Simulation summary

As measured, SnSb (rhombohedral, incommensurately modulated superlattice, R-3m) has a Debye temperature of 208 K (calorimetric, specific heat). PET-OMat-S (machine-learned potential) gives rock-salt SnSb (space group Fm-3m) a speed of sound (longitudinal, polycrystalline) of 3.483 km/s, a transverse sound velocity v$_t$ of the polycrystalline aggregate of 1.932 km/s and an elastic-constant Debye temperature T$_D$ of 207.4 K.